DFT results

## Y3Ru2Zn [P4/mmm]
r²SCAN results
cell volume per atom: 20.6 A^3/atom

## CoRuW [Ima2, no. 46]
r²SCAN results
cell volume per atom: 13.2 A^3/atom

## Ga<sub>3</sub>InY<sub>4</sub> [Pmm2, no. 25]
r²SCAN results
cell volume per atom: 25.0 A^3/atom

## YPtZn2Al [Imm2]
r²SCAN results
cell volume per atom: 18.2 A^3/atom

## Ag<sub>3</sub>Mg<sub>4</sub>Ni [P4/mmm, no. 123]
r²SCAN results
cell volume per atom: 16.9 A^3/atom

## Cs2Pb2NpS6 [C2/m]
r2SCAN+rVV10 results
cell volume per atom: 32.4 A^3/atom

## Br<sub>6</sub>CeLiTl<sub>2</sub> [P2<sub>1</sub>/c, no. 14]
r2SCAN+U results
cell volume per atom: 32.9 A^3/atom

## Li4FeAlO6 [C2]
r2SCAN+U results
cell volume per atom: 8.1 A^3/atom

## Au<sub>5</sub>Cu<sub>4</sub>V [P4/mmm, no. 123]
r²SCAN results
cell volume per atom: 14.8 A^3/atom

## BiRh<sub>2</sub>Se<sub>2</sub> [P2<sub>1</sub>/m, no. 11]
r²SCAN results
cell volume per atom: 21.1 A^3/atom

## Al<sub>3</sub>BaCu<sub>2</sub> [P6/mmm, no. 191]
r²SCAN results
cell volume per atom: 19.2 A^3/atom

## Er3Ni6Si2 [Im-3m]
r²SCAN results
cell volume per atom: 14.7 A^3/atom

## C<sub>7</sub>H<sub>9</sub>N<sub>3</sub>O<sub>2</sub> [P-1, no. 2]
r2SCAN+rVV10 results
cell volume per atom: 8.9 A^3/atom
experiment: volume = 9.45 Å³/atom (100 K, diffraction)

## La<sub>3</sub>O<sub>12</sub>Sc<sub>4</sub>Y [Pm, no. 6]
r²SCAN results
cell volume per atom: 13.1 A^3/atom

## Hf<sub>2</sub>N<sub>3</sub>Sc [P-3m1, no. 164]
r²SCAN results
cell volume per atom: 11.5 A^3/atom

## BaSn<sub>12</sub>Zn<sub>4</sub> [Im-3, no. 204]
r²SCAN results
cell volume per atom: 26.5 A^3/atom